First-principles data

| compound | symmetry | functional | remark | result | measured |
|---|---|---|---|---|---|
| alpha-SnS | Pnma | hybrid DFT (HSE06) | - | calculated minimum direct energy gap 1.38 eV; bandgap calculated with spin–orbit coupling (SOC) 0.66 eV; calculated lowest direct bandgap including spin-orbit interaction 1.33 eV | smallest direct gap 1.28 eV (orthorhombic puckered-layer (Pmcn), 300 K, polarized reflection/transmission), band gap 1.16 eV (orthorhombic (GeS-type, Pnma), single crystal, 20 K, x-polarised optical absorption) |
| Dy5B2O6F9 | C2/c, monoclinic | hybrid DFT (HSE06) | 4f levels left out | calculated minimum direct energy gap 7.98 eV | - |
| bismuth indate (BiInO3) | C2/c, monoclinic | DFT (r2SCAN) | - | calculated minimum direct energy gap 3.52 eV; bandgap calculated with spin–orbit coupling (SOC) 3.21 eV | - |
| LiTaO2F2 | P21/c | hybrid DFT (HSE06) | - | calculated minimum direct energy gap 5.88 eV; bandgap calculated with spin–orbit coupling (SOC) 5.76 eV; calculated lowest direct bandgap including spin-orbit interaction 5.84 eV | - |
| strontium europium iodide (SrEuI4) | P2/m, monoclinic | hybrid DFT (HSE06) | - | calculated minimum direct energy gap 3.20 eV; bandgap calculated with spin–orbit coupling (SOC) 2.91 eV | - |
| Na2PdO6H6 | P-3, trigonal | hybrid DFT (HSE06) | - | calculated minimum direct energy gap 3.95 eV; bandgap calculated with spin–orbit coupling (SOC) 3.92 eV | - |
| cesium yttrium scandium telluride (Cs2YScTe4) | P2/m, monoclinic | r2SCAN+rVV10 | - | calculated minimum direct energy gap 1.27 eV; bandgap calculated with spin–orbit coupling (SOC) 0.99 eV | - |
| BaYAgTe3 | C2/m | hybrid DFT (HSE06) | - | calculated minimum direct energy gap 1.32 eV; bandgap calculated with spin–orbit coupling (SOC) 1.00 eV; calculated lowest direct bandgap including spin-orbit interaction 1.25 eV | - |
| potassium protactinium uranium oxide (K3PaU2O9) | P-3m1, trigonal | hybrid DFT (HSE06) | - | calculated minimum direct energy gap 3.92 eV | - |
| hydrogen azide (N3H) | Cc, monoclinic | hybrid DFT (HSE06) | - | calculated minimum direct energy gap 5.46 eV; bandgap calculated with spin–orbit coupling (SOC) 5.43 eV | - |
| CuAs2O6 | C2/m | hybrid DFT (HSE06) | - | calculated minimum direct energy gap 3.69 eV | - |
| rubidium sodium cadmium telluride (RbNaCdTe2) | I-4m2, tetragonal | hybrid DFT (HSE06) | - | calculated minimum direct energy gap 1.86 eV; bandgap calculated with spin–orbit coupling (SOC) 1.66 eV; calculated lowest direct bandgap including spin-orbit interaction 1.66 eV | - |
| phosphorus oxynitride (PON) | P3_2, trigonal | hybrid DFT (HSE06) | - | calculated minimum direct energy gap 7.42 eV; bandgap calculated with spin–orbit coupling (SOC) 7.16 eV | - |
| C14H12CuN4O4 | P2_1/c, monoclinic | r2SCAN+rVV10 | - | calculated minimum direct energy gap 2.46 eV | - |
| K2PtP2O8 | P-3, trigonal | hybrid DFT (HSE06) | - | calculated minimum direct energy gap 4.15 eV; bandgap calculated with spin–orbit coupling (SOC) 4.15 eV; calculated lowest direct bandgap including spin-orbit interaction 4.15 eV | - |
| Mn2MoSe4 | P1 | hybrid DFT (HSE06) | - | calculated minimum direct energy gap 0.26 eV | - |
| C4H16Cl2CuN4O8 | P-1, triclinic | hybrid DFT (HSE06) | - | calculated minimum direct energy gap 5.14 eV | - |
| CdCs4Ge2O7 | P-1, triclinic | DFT (r2SCAN) | - | calculated minimum direct energy gap 2.92 eV | - |
| CsTaAs2O8 | C2/m, monoclinic | DFT (r2SCAN) | - | calculated minimum direct energy gap 3.74 eV; bandgap calculated with spin–orbit coupling (SOC) 3.70 eV | - |
| silver scandium indium sulfide (Ag2ScInS4) | I-4, tetragonal | hybrid DFT (HSE06) | - | calculated minimum direct energy gap 2.69 eV; bandgap calculated with spin–orbit coupling (SOC) 2.59 eV | - |
| GeTe | Pnma | hybrid DFT (HSE06) | - | calculated minimum direct energy gap 0.84 eV; bandgap calculated with spin–orbit coupling (SOC) 0.48 eV; calculated lowest direct bandgap including spin-orbit interaction 0.77 eV | GeTe (amorphous): optical gap 0.7 eV (298 K, Tauc extrapolation, optical absorption) |
| GaAgP2Se6 | Pbca, orthorhombic | hybrid DFT (HSE06) | - | calculated minimum direct energy gap 2.49 eV; bandgap calculated with spin–orbit coupling (SOC) 2.48 eV | band gap 2.6 eV (α, orthorhombic) |
| Tl3BrCl2 | Immm, orthorhombic | hybrid DFT (HSE06) | - | calculated minimum direct energy gap 2.87 eV; bandgap calculated with spin–orbit coupling (SOC) 2.65 eV; calculated lowest direct bandgap including spin-orbit interaction 2.65 eV | - |
| geikielite (MgTiO3) | R-3 | hybrid DFT (HSE06) | - | calculated minimum direct energy gap 5.33 eV; bandgap calculated with spin–orbit coupling (SOC) 5.31 eV | band gap 3.7 eV (geikielite), band gap 3.7 eV (298 K) |
| CrF5 | Pbcm | hybrid DFT (HSE06) | - | calculated minimum direct energy gap 3.13 eV | - |
| copper aluminum chloride (CuAlCl5) | C2/c, monoclinic | r2SCAN+rVV10 | - | calculated minimum direct energy gap 0.98 eV | - |
| lithium silver scandium iodide (Li2AgScI6) | R3, rhombohedral | r2SCAN+rVV10 | - | calculated minimum direct energy gap 2.22 eV; bandgap calculated with spin–orbit coupling (SOC) 2.10 eV | - |
| lanthanum borogermanate stillwellite | P3_1, trigonal | hybrid DFT (HSE06) | - | calculated minimum direct energy gap 6.10 eV; bandgap calculated with spin–orbit coupling (SOC) 6.09 eV | - |
| LiPdIO6 | P-31c | hybrid DFT (HSE06) | - | calculated minimum direct energy gap 3.41 eV; bandgap calculated with spin–orbit coupling (SOC) 3.39 eV; calculated lowest direct bandgap including spin-orbit interaction 3.42 eV | - |
| sodium lead gallium fluoride (NaPbGaF6) | P312, trigonal | hybrid DFT (HSE06) | - | calculated minimum direct energy gap 6.49 eV; bandgap calculated with spin–orbit coupling (SOC) 5.76 eV; calculated lowest direct bandgap including spin-orbit interaction 5.78 eV | - |
| CHCuN7 | P2_12_12_1, orthorhombic | hybrid DFT (HSE06) | - | calculated minimum direct energy gap 3.28 eV | - |
| C13H11N3O2S | P-1, triclinic | hybrid DFT (HSE06) | - | calculated minimum direct energy gap 4.09 eV; bandgap calculated with spin–orbit coupling (SOC) 4.01 eV | - |